First-principles data

Within SevenNet-0 (machine-learned potential), tetragonal SrNiSiN [#129] (remark: doubtful: it relaxed to a cell whose proportions differ from the given one's by over 8%) is found to have a V/N of 15.8 Å³ per atom. monoclinic Pb5CdS6 [#12] was studied in DFT-PBEsol, where its V/N equals 24.7 Å³ per atom. Within DFT-r2SCAN, rhombohedral Rb2AuCl [#166] is found to have a hole effective mass mh* harmonically averaged over directions of 2.828 m0. Within DFT-HSE06, tetragonal TiTa2W3 [#123] is found to have a computed Eg of 0.00 eV. L12 TaCo3 [#221] (+1.5% biaxial (001) strain at constant perpendicular cell length) was studied in EAM (force field) (remark: without LO-TO splitting), where its ω_max(Γ) equals 270 1/cm. orthorhombic Ga2Al3P4As [#44] (2 GPa) was studied in DFT-HSE06, where its computed Eg equals 2.14 eV. AgHg2GaSeS3 [Cm] was studied in evGW@r²SCAN, where its computed Eg equals 0.82 eV. Within rSCAN, cubic PdCuSc2 [#225] is found to have a V/N of 17.5 Å³ per atom. zinc-blende CdSe (biaxial ε∥ = -1%, (110) plane) was studied in PET-MAD-S 1.6 (machine-learned potential), where its V/N equals 28.5 Å³ per atom. In the lab, unstrained CdSe (P63mc) shows a volume of 28.05 Å³/atom (diffraction). Within DFT-r2SCAN, MoNiAl2 [Fm-3m] (+2% biaxial strain in the (001) plane) is found to have a bulk resistivity × MFP, basal plane of 7.123 10⁻¹⁶ Ω m², a c-axis resistivity–mean free path product of 7.197 10⁻¹⁶ Ω m² and a mean in-plane stress σ∥ (positive = tensile) of 4.261 GPa. tetragonal ScMnPt2 [#139] (fixed TiMnPt2 cell) was studied in DFT-PBEsol, where its frequency of the lowest Γ-point optical mode (negative values denote imaginary frequencies) equals 117.1 1/cm. PbSnS2 [R3m] was studied in DFT (LDA), where its computed Eg equals 0.18 eV. In experiments on PbSnS2 (Pnma), the optical gap is 1.05 eV.